Calculated properties

| Compound | Symmetry | System | Functional | Remark | Result | measured |
|---|---|---|---|---|---|---|
| O3PbTi | P21/m | - | HSE | - | calculated direct gap E_g,dir 4.076 eV | - |
| Cl6CsNaRbY | F-43m | - | TPSS | - | calculated direct gap E_g,dir 5.363 eV | - |
| LuSbO4 | I41/a | - | HSE | - | calculated direct gap E_g,dir 4.322 eV | - |
| CSe2 | P42/mnm | at 2 GPa | LDA | - | calculated direct gap E_g,dir 1.495 eV | - |
| Al3As5Ga4N2 | Imm2 | - | TASK | - | calculated direct gap E_g,dir 0.652 eV | - |
| C38H22 | P21/c | at 2 GPa | LDA | - | calculated direct gap E_g,dir 1.390 eV | - |
| CsRb2I3Br6 | C2/m | - | mBEEF | - | calculated direct gap E_g,dir 2.498 eV | - |
| Al2Ga3P4Sb | Imm2 | +1.5% biaxial strain in the (001) plane | MN15 | - | calculated direct gap E_g,dir 2.859 eV | - |
| Cd2HgTe3 | Imm2 | - | HSE | - | calculated direct gap E_g,dir 1.039 eV | - |
| Cs2S4ScY | P-3m1 | - | LDA | - | calculated direct gap E_g,dir 2.363 eV | - |
| InSe | C2/m | +2% uniaxial strain along [100], other dimensions held | HISS | - | calculated direct gap E_g,dir 2.251 eV | unstrained InSe (rhombohedral, R3m): smallest direct gap = 1.35 eV |
| Ca2I2MgO2 | C2/m | - | GGA-PBEsol | - | calculated direct gap E_g,dir 3.416 eV | - |
| C14H14N4O4 | P-1 | - | HSE06+D3(BJ) | - | calculated direct gap E_g,dir 3.186 eV | - |
| PtS3Se3Zr2 | R3 | - | r2SCAN+D3(BJ) | - | calculated direct gap E_g,dir 1.407 eV | - |
| C10H2I2O2S2 | P21/c | at 6 GPa | r2SCAN+D4 | - | calculated direct gap E_g,dir 0.469 eV | - |
| ReO3-type O3W | - | +3% shear strain between [110] and [001] | r²SCAN | - | calculated direct gap E_g,dir 1.949 eV | unstrained O3W (P21/c): smallest direct gap = 3.5 eV (direct optical gap, photoelectrochemical) |
| CdSe4Zn3 | Cm | - | SCAN0 | - | calculated direct gap E_g,dir 2.946 eV | CdSe4Zn3 (alloy, F-43m): band gap = 2.46 eV (film, 15 K, photoluminescence) |
| Sn4PbGe3Se2Te6 | Pm | - | AK13 | - | calculated direct gap E_g,dir 0.553 eV | - |
| BaLaO6SrTa | Cm | -3% uniaxial strain along [001] | HSE | - | calculated direct gap E_g,dir 5.390 eV; hole effective mass (harmonic mean over directions) 4.016 m₀; strain energy 7.873 meV per atom; applied uniaxial stress (σ > 0 for tension) -5.187 GPa | - |
| Mg3Pb2S4Se2Zn | P1 | - | HSE | - | calculated direct gap E_g,dir 2.644 eV; hole effective mass (harmonic mean over directions) 0.955 m₀ | - |
| O2Si | P6322 | - | DD-PBE0 | - | calculated direct gap E_g,dir 10.31 eV | O2Si (P42/mnm): optical gap = 8.75 eV (single crystal, 290 K, optical absorption threshold) |
| F8Ga2Hf | C2/m | - | GW (G0W0 from r2SCAN) | - | calculated direct gap E_g,dir 7.430 eV | - |
| AgPS3 | Immm | - | r²SCAN | - | calculated direct gap E_g,dir 1.495 eV | - |
| Cd8Se5Te3 | Cm | - | GW (G0W0 from r2SCAN) | doubtful | calculated direct gap E_g,dir 1.246 eV | - |
| thoreaulite (O6SnTa2) | - | - | AM05 | - | calculated direct gap E_g,dir 2.231 eV | - |
| LaFBr2 | R3m | - | vdW-DF3-opt1 | - | calculated direct gap E_g,dir 3.865 eV | - |
| AgF5Mg2 | Cmcm | - | vdW-DF2 | - | calculated direct gap E_g,dir 2.174 eV | - |
| C10H4N2S2 | P21/c | - | rVV10 | - | calculated direct gap E_g,dir 1.729 eV | - |
| chalcopyrite As2CdSi | I-42d | -2.25% biaxial strain in the (100) plane | HSE | - | calculated direct gap E_g,dir 1.590 eV; hole effective mass (harmonic mean over directions) 0.188 m₀; strain energy 8.485 meV per atom; average of the two in-plane principal stresses (tension taken as positive) -2.462 GPa | unstrained As2CdSi (chalcopyrite, I-42d): band gap = 1.6 eV (298 K) |
| Al3Ca2GaTe8 | C2 | - | PBEsol0 | - | calculated direct gap E_g,dir 3.519 eV | - |
| Cs2Cu2Te4Zr | C222 | -0.75% biaxial strain in the (001) plane | HSE | - | calculated direct gap E_g,dir 2.403 eV; strain energy 0.774 meV per atom; average of the two in-plane principal stresses (tension taken as positive) -0.343 GPa | - |
| BrCu2Ga4IS6 | P1 | at 1.5 GPa | HSE | - | calculated direct gap E_g,dir 2.318 eV | - |